First-principles data

Pt8Zr in I4/mmm, no. 139 / r2SCAN-L / theoretical energy gap 0.00 eV
HfS6SnW in P3m1, no. 156 / PBEsol+SOC / average DOS within approximately ±0.2 eV of the Fermi level 0.208 states/eV per atom
AlW4 in I4/m, no. 87 / r2SCAN / V/N 15.6 Å³/atom
CdHgGe2P3As in P1 / HSE06 / theoretical minimum direct energy gap 0.959 eV
nickel orthosilicate in Fd-3m, no. 227, at 10 GPa / PBEsol+DMFT / largest screened d-shell local moment in the paramagnetic phase 1.867 μB / instantaneous d-shell moment (maximum over sites) 1.901 μB
La2Pt4Si3Ta in P-4m2, no. 115 / PET-OMat-S (machine-learned potential) / frequency of the lowest Γ-point optical mode (negative values denote imaginary frequencies) 56.38 cm⁻¹
GeNbZr in P4/nmm, no. 129 / r2SCAN / average DOS within approximately ±0.2 eV of the Fermi level 0.377 states/eV per atom
high-temperature trivanadium pentoxide in C2/c, no. 15, at 2.5 GPa / PBEsol / average DOS within approximately ±0.4 eV of the Fermi level 0.644 states/eV per atom / DOS spin polarization near E_F 76.67 % / largest atomic spin magnetic moment 1.625 μB [expt.: V3O5 (P2/c) at ambient pressure: ordered moment 0.67 μB (for V, 1.5 K, neutron powder diffraction)]
Fe17La2 in R-3m, no. 166, -1% biaxial strain in the (0001) plane / HSE06 / net magnetic moment μ 2.34 Bohr magnetons per atom
Mg2SnHgSe4 in C2/m / PET-OMat-S+D3(BJ) (machine-learned potential) (remark: without LO-TO splitting) / highest optical phonon frequency at Γ 237 cm⁻¹
Cu2Pt9Ti in I4/mmm, no. 139, I4/mmm order with 67% unlike pairs / PBEsol / average DOS within approximately ±0.4 eV of the Fermi level 0.908 states/eV per atom / energy difference ΔE with respect to the P4/mmm ordered configuration 12.48 meV atom⁻¹
Cl4LiLu in I4_1/a, no. 88 / PBEsol / photon energy at which the absorption coefficient reaches 10 μm⁻¹ 5.073 eV / reflectance (589 nm) 11.91 % / index of refraction n for 589 nm light 2.054 / optical constant k at λ = 589 nm 0.000 / index of refraction n for 193 nm light 2.759 / optical constant k at λ = 193 nm 1.069
C4H8N10O8 in P-1 / rev-vdW-DF2 / theoretical energy gap 2.62 eV
C3In2Ta5 in R-3m, no. 166 / r2SCAN / formation enthalpy -0.54 eV atom⁻¹
C10H20N6NiO8S2 in P-1, no. 2, at 1 GPa / rVV10 / maximum first-shell S–neighbour separation r_max 1.732 angstrom / (V − V_0)/V_0 -3.961 %
HgPbS2 in I-42d, no. 122 / PBEsol / V/N 25.6 Å³/atom
Al5GeNi6 in Cmmm, no. 65 / PET-OMat-S (machine-learned potential) / V/N 12.1 Å³/atom
BaClSbSr in R3m, no. 160 / PBEsol+D3(BJ) / formation enthalpy -1.66 eV atom⁻¹
CSi8Sn in R3m, no. 160, -2.4% uniaxial strain along [11-20] / r2SCAN / V/N 19.2 Å³/atom
GePt3 in P6_3/mmc, no. 194, on the lattice of Ni3Ge / r2SCAN / mean nearest-neighbour (NN) spacing 2.474 angstrom / average distance from the Pt site to its 12 nearest neighbors 2.501 angstrom
ordered Hf0.5Zr0.5Ti2MoC3 in Pm, no. 6 / PET-OMat-S (machine-learned potential) / V/N 12.2 Å³/atom
Co2Nb in P6_3/mmc, no. 194 / PBEsol / average DOS within approximately ±0.4 eV of the Fermi level 1.459 states/eV per atom / DOS spin polarization near E_F -6.14 % / largest atomic spin magnetic moment 0.574 μB
CdPb2S4Sn in Pmm2, no. 25 / SevenNet-0 (machine-learned potential) / formation enthalpy -0.49 eV atom⁻¹
PoY in R-3m, no. 166 / PBEsol / average DOS within approximately ±0.4 eV of the Fermi level 0.669 states/eV per atom